First-principles data

PET-MAD-S 1.6 (machine-learned potential) predicts that wurtzite CdTe has a volume of 35.2 Å3/atom. In experiments on CdTe (F-43m), the volume is 34.01 Å³/atom (diffraction).
vdW-DF-cx gives WMo (Cmme) (at 12 gigapascals) a volume of 15.1 Å3/atom.